monoclinic Ge3As2P in C2/m by r²SCAN -> ρ 4.57 g/cm³, E_compound − E_competing phases 1 meV/atom, cohesive energy Ec 3.51 eV/atom
Cu2CdSnTe4 in I-42m by r²SCAN -> magnetic moment 0.00 μB per atom
rhombohedral RhNdCl in R-3m by rev-vdW-DF2 -> elongation ratio of the Wulff shape 1, flatness of the crystal's equilibrium form 8.49, largest {hkl} Wulff area fraction 82 %, weighted surface energy γ̄ (Wulff shape) 0.28 J/m², sphericity (Wulff construction) 0.48
monoclinic V2CrLi3O6 in C2/m by r2SCAN+U+rVV10 -> maximum local moment m_max 2.40 μB, μ0M 0.00 T, ferromagnetic stabilization energy relative to the lowest competing magnetic order -60 meV per magnetic atom
tetragonal Al24Ti7Sr in P4/mmm by r²SCAN -> ΔHf -0.32 eV/atom
monoclinic WSn3O6 in C2/c by derived from a search for surface states (r2SCAN) -> semilocal Eg(surface)/Eg(bulk) 100 %
Ga8AsP7 in F-43m by HSE06 -> computed band gap including spin-orbit coupling 2.06 eV, ρ 4.26 g/cm³, E_compound − E_competing phases 6 meV/atom
Ge2Sb2S5 in P-3m1 by r2SCAN+rVV10 -> modulus of rigidity 19 GPa, tensile modulus 47 GPa
BeGeN2 in Pna21 by r²SCAN -> bulk modulus B0 208 GPa
tetragonal Sc5GeTe4 in I4/m, neutral Te vacancy defect, Te-rich by r²SCAN -> E_f 3.84 eV
low-temperature Ir2LaSi2 by r²SCAN -> V/N 17.7 A^3/atom [measured: volume 17.18 Å³/atom (diffraction)]
rhombohedral Ga3Ni4Y2 in R-3m by r²SCAN -> ρ 7.39 g/cm³, E_compound − E_competing phases 158 meV/atom, cohesive energy Ec 4.36 eV/atom, total DOS at the Fermi energy 0.69 per eV per atom
monoclinic Sn3GeO5 in P21 by HSEsol -> computed electronic band gap 2.17 eV
Rh8Sb23 in Pm, no spin by r²SCAN -> V/N 25.9 A^3/atom
tetragonal Sc2BC2 in I4/mmm by r²SCAN -> V/N 11.8 A^3/atom
triclinic Ga31TlO48 in P1 by r2SCANh -> ΔHf -1.98 eV/atom
tetragonal Co5Sc6 in I4/mmm by r²SCAN -> maximum local moment m_max 1.26 μB, μ0M 0.11 T, magnitude of the spin polarisation P at the Fermi energy 40 %, ferromagnetic stabilization energy relative to the lowest competing magnetic order 6 meV per magnetic atom
beta-gallium monosulfide, start: r²SCAN by GW (G0W0@r2SCAN) -> computed electronic band gap 2.73 eV [measured: band gap 2.5 eV]
(11-2) monoclinic NbTi5C4 surface in C2/m by r²SCAN -> work function 3.83 eV
orthorhombic GaNi3Dy4 in Pmm2 by r²SCAN -> ρ 9.08 g/cm³, E_compound − E_competing phases 23 meV/atom, total DOS at the Fermi energy 0.57 per eV per atom
monoclinic GaPd2Sb in P21/c by r²SCAN -> magnetic moment 0.00 μB per atom
(201) tetragonal InPr2Ge2 surface in P4/mbm by r²SCAN -> surface energy 0.89 J/m²
rhombohedral Al2CaSb2O7 in R-3c by HSE06 -> V/N 15.1 A^3/atom
AgReO4 in I41/a by r2SCAN+rVV10 -> ΔHf -1.43 eV/atom [measured: formation enthalpy -735.8 kJ/mol (evaluated thermochemical data)]
(001) tetragonal Rh2TaCa surface in P4/mmm by r²SCAN -> surface energy 0.89 J/m²
Cs2GeSe3 in C2/m, (11-1) surface by r2SCAN+rVV10 (remark: about 0.9 eV more on a face of like energy) -> electron affinity χ from a semilocal functional 2.40 eV, semilocal ionization energy 4.46 eV
gamma-lead(II) orthovanadate, NM calculation by r2SCAN+U -> V/N 14.5 A^3/atom [measured: Pb3V2O8 (R-3m): volume 16.27 Å³/atom (diffraction)]
W31Sn in Fm-3m, (211) surface by r²SCAN -> surface energy 3.58 J/m²
cubic Sn4CuS8 in F-43m by r2SCAN+rVV10 -> V/N 21.9 A^3/atom
SrSiN2 in P21/c by r²SCAN -> ρ 4.33 g/cm³, E_compound − E_competing phases -90 meV/atom, cohesive energy Ec 5.40 eV/atom
(10-2) monoclinic Fe3Si2O8 surface in P21/c by r²SCAN (remark: perhaps lowered by a distortion) -> surface energy 0.80 J/m²
tetragonal CuNiTi in P4/nmm by r²SCAN -> V/N 12.7 A^3/atom